Calculated properties

| crystal | space group | case | functional | result | measured |
|---|---|---|---|---|---|
| Cu₅Gd | P6/mmm, no. 191 | - | PBE | cell volume per atom 15 Å³/atom | volume 14.96 Å³/atom (diffraction) |
| C₆O₂Cl₆ | C2/c, no. 15 | - | r2SCAN+D4 | net spin moment 0.0 μ_B/atom | - |
| ScCaLiF₆ | P3̄1c, no. 163 | compare: mixture | BEEF-vdW | E_f (BEEF-vdW) -3.877 eV per atom; BEEF-vdW ensemble standard deviation of the formation energy 0.258 eV per atom; spread of ΔE = E − E(competing-phase mixture) 36 meV atom⁻¹; ensemble fraction with E < E(competing-phase mixture) 81 % | - |
| K2VO2(AsO4) | P21 | - | r2SCAN | net spin moment 0.0 μ_B/atom | - |
| ZnCeAsN | R3̄m, no. 166 | - | r2SCAN | cell volume per atom 18 Å³/atom | - |
| MgS2O7 | Cmcm | - | r2SCAN | theoretical smallest valence-to-conduction band separation at the same k-point 6.49 eV | - |
| zinc-blende AgI | - | - | PBE | formation energy per atom -0.3 eV per atom | formation enthalpy -14.91 kcal/mol, or -0.3233 eV/atom (zinc blende (γ)) |
| Mg(ClO4)2·4H2O | C2/m | - | r2SCAN+D3 | cell volume per atom 10 Å³/atom | volume 10.97 Å³/atom (348 K, diffraction) |
| BiKCs₂F₆ | Fm3̄m, no. 225 | - | r2SCAN | shear elastic modulus 15 GPa; modulus of elasticity 39 GPa | - |
| AlTlF₄ | C2/c, no. 15 | - | PBEsol, harmonic | PBEsol frequency of the lowest zone-center optical mode (imaginary given as negative) 22 cm^-1; highest zone-centre vibrational frequency in PBEsol neglecting LO–TO splitting 639 cm^-1; PBEsol frequency of the softest cell-doubling mode (negative values denote imaginary modes) 7 cm^-1; GGA-PBEsol frequency of the leading phonon instability (negative, 0 if absent) 0 cm^-1; maximum phonon frequency (PBEsol) 746 cm^-1; centroid of the PBEsol phonon density of states 282 cm^-1 | - |
| NbCoO₄ | I4₁md, no. 109 | - | r2SCAN+U | cell volume per atom 10 Å³/atom | NbCoO4 (C2/m): volume 11.76 Å³/atom (diffraction) |
| CdVF4 | P2/c | - | r2SCAN+U | maximum atomic magnetic moment μ_max 2.28 μ_B; spontaneous magnetization 0.00 T; E(lowest non-FM order) − E(FM) -2 meV per magnetic atom | - |
| Ni₄ZnO₅ | C2/m, no. 12 | - | spin-polarised G0W0 from r2SCAN (with PBE+U's spin-orbit coupling added) | conduction band edge spin splitting (r2SCAN+G0W0 with SOC) 0.00 eV; QP gap Eg (G0W0/r2SCAN, with spin-orbit interaction) 3.34 eV; energy of the lowest unoccupied d level above the conduction band minimum (G0W0 on r2SCAN, with SOC) 0.44 eV | - |
| InMgKAs₂ | I4̄m2, no. 119 | - | HSEsol | formation energy per atom -0.6 eV per atom | - |
| NiCNCl | Cmce, no. 64 | - | r2SCAN | formation energy per atom -0.1 eV per atom | - |
| UGdO₄ | I4₁/amd, no. 141 | - | PBE | formation energy per atom -3.4 eV per atom | - |